When PbCaHf2O6 (space group No. 121) is calculated with optB86b-vdW (remark: doubtful), the electron effective mass m* is 0.44 m_e.

We ran PBEsol+D3(BJ) on 2H-CuAlO2 ((0001) biaxial strain, ε = +2.4%) and found that its lowest ω_opt(Γ) (< 0 if imaginary) is 70.65 cm^-1 and its mean electronic dielectric constant ε∞ is 5.628. Measurements on unstrained CuAlO2 (R-3m) find an electronic permittivity of 5.1 (single crystal, in the basal plane, fit to refractive-index dispersion from interference fringes).

When CdBe2Ge2 (space group No. 129) is calculated with r2SCAN meta-GGA, the V/N is 15.6 Å3/atom.

We ran PBE+D3(BJ) on SnO (space group Pmn21) (+3.6% shear strain between [001] and [100]) and found that its theoretical electronic band gap is 1.26 eV. As measured, unstrained SnO (P4/nmm) has a band gap of 0.7 eV.